First-principles data

CdAl5 in P2/m, #10 / DFT-PBE / lattice parameter along the a axis: 5.120 Å / cell parameter along the b axis: 2.893 Å / c: 7.205 Å / density: 3.851 g/cc / avg. NN distance rNN: 2.838 Å / ∠(a, c) of the conventional cell: 91.73 degrees
Al2CS in R3m, #160 / DFT-PBEsol / lattice parameter along the a axis: 3.403 Å / c: 18.90 Å / density: 2.577 g/cc / avg. NN distance rNN: 2.012 Å / minimum atomic pair distance r_min: 1.833 Å
ordered Ge1.5Si1.5N4 in C2, #5, Ga_{Ge} center (site 1 of 2), 1-in-6 replacement / DFT-PBE / lattice parameter along the a axis: 9.418 Å / cell parameter along the b axis: 6.728 Å / c: 6.623 Å / average distance from the dopant site to its 4 nearest neighbors: 1.907 Å / ΔV_atom/V_atom: 0.844 %
LaScAl2O6 in Imm2, #44 / DFT-r2SCAN / lattice parameter along the a axis: 5.300 Å / cell parameter along the b axis: 7.415 Å / c: 5.227 Å
ordered TiGe0.5Si1.5 in C2, #5 / DFT-PBEsol / lattice parameter along the a axis: 4.821 Å / cell parameter along the b axis: 8.264 Å / c: 4.911 Å
Ga3YN4 in P3m1, Si substituting for Ga (site 1 of 3), 1 in 12 / DFT-PBEsol / lattice parameter along the a axis: 3.303 Å / c: 10.83 Å / average distance from the dopant site to its 4 nearest neighbors: 1.803 Å / ΔV_atom/V_atom: -0.533 %
HfSnS2Se2 in P3m1, #156 / r2SCAN+D3(BJ) / lattice parameter along the a axis: 3.716 Å / c: 12.15 Å
CdBiS2Br in C2/m, #12 / DFT-PBE / lattice parameter along the a axis: 13.25 Å / cell parameter along the b axis: 4.064 Å / c: 9.700 Å; vs observed: a = 12.977 Å (293.15 K, X-ray diffraction, on the paper's own axes)
NiFe in R-3m / DFT-PBE / lattice parameter along the a axis: 2.516 Å / c: 12.40 Å / density: 8.397 g/cc / avg. NN distance rNN: 2.516 Å / minimum atomic pair distance r_min: 2.516 Å; vs observed: NiFe (tetrataenite, P4/mmm): density 8.28 g/cm³
HfSSe in P3m1, #156 / PBE+D3(BJ) / lattice parameter along the a axis: 3.656 Å / c: 5.925 Å
Ga4Al3As7 in P1, #1 / DFT (LDA) / lattice parameter along the a axis: 3.988 Å / cell parameter along the b axis: 6.900 Å / c: 11.94 Å
B20 RhSi, Sb_{Si} center, 1-in-16 replacement / DFT-PBE / lattice parameter along the a axis: 4.754 Å / average distance from the dopant site to its 7 nearest neighbors: 2.634 Å / ΔV_atom/V_atom: 2.360 %
PbBr2 in P63mc / rVV10 / lattice parameter along the a axis: 4.461 Å / c: 12.36 Å / density: 5.721 g/cc / avg. NN distance rNN: 3.083 Å / mean spacing of neighbouring layers: 6.181 Å; vs observed: PbBr2 (Pnma): density 6.67 g/cm³ (given as specific gravity)
LiScTe4 in P21/c, #14, Sb_{Te} center (next to 1 Li, 2 Sc and 1 Te), 1-in-16 replacement / DFT-PBEsol / lattice parameter along the a axis: 6.908 Å / cell parameter along the b axis: 6.974 Å / c: 6.955 Å / average distance from the dopant site to its 4 nearest neighbors: 2.904 Å / ΔV_atom/V_atom: 0.002 %
TaW2MoS8 in Pmm2, Fe substituting for Mo, 1 in 4 / PBE+D3(BJ) / lattice parameter along the a axis: 3.193 Å / cell parameter along the b axis: 11.93 Å / c: 5.521 Å / average distance from the dopant site to its 6 nearest neighbors: 2.305 Å / ΔV_atom/V_atom: -0.792 %
RhNiAs in P4/nmm, #129 / DFT-PBEsol / lattice parameter along the a axis: 3.557 Å / c: 6.108 Å / density: 10.17 g/cc / avg. NN distance rNN: 2.354 Å / minimum atomic pair distance r_min: 2.351 Å; vs observed: a = 3.55, c = 6.157 Å (zaccariniite, Cu2Sb type), density 10.09 g/cm³ (zaccariniite)
Ga2Al2N3As in P3m1, #156 / DFT-PBE / lattice parameter along the a axis: 3.351 Å / c: 11.35 Å
Ruddlesden–Popper Ba3Zr2O7 / DFT-r2SCAN / lattice parameter along the a axis: 4.205 Å / c: 21.85 Å
ordered Ge0.875Si0.125 in R3, #146, Sb_{Ge} center (site 2 of 3), 3.57% Sb-doped / DFT-PBEsol / lattice parameter along the a axis: 9.810 Å / c: 6.018 Å / average distance from the dopant site to its 4 nearest neighbors: 2.657 Å / ΔV_atom/V_atom: 1.702 %
2H-WSe2 in P63/mmc, #194 / PBE+D3(BJ) / lattice parameter along the a axis: 3.281 Å / c: 12.79 Å; vs observed: a = 3.282, c = 12.96 Å (2H hexagonal, quoted from earlier work)
Al2B3As5 in R3m, #160 / DFT-PBEsol / lattice parameter along the a axis: 3.610 Å / c: 45.63 Å / density: 4.460 g/cc / avg. NN distance rNN: 2.148 Å / minimum atomic pair distance r_min: 2.071 Å
SnHfGe2 in R3m, In substituting for Hf, 1 in 7 / DFT-PBE / lattice parameter along the a axis: 4.309 Å / c: 22.00 Å / average distance from the dopant site to its 4 nearest neighbors: 2.720 Å / ΔV_atom/V_atom: -0.056 %
ordered NiGe0.5Si0.5 in P21/m, #11 / DFT-PBE / lattice parameter along the a axis: 5.292 Å / cell parameter along the b axis: 3.406 Å / c: 5.769 Å / density: 6.966 g/cc / avg. NN distance rNN: 2.317 Å / ∠(a, c) of the conventional cell: 90.03 degrees
Pd2GaSb in Pmn21 / DFT-PBEsol / lattice parameter along the a axis: 3.753 Å / cell parameter along the b axis: 5.927 Å / c: 6.273 Å / density: 9.622 g/cc / avg. NN distance rNN: 2.568 Å / minimum atomic pair distance r_min: 2.525 Å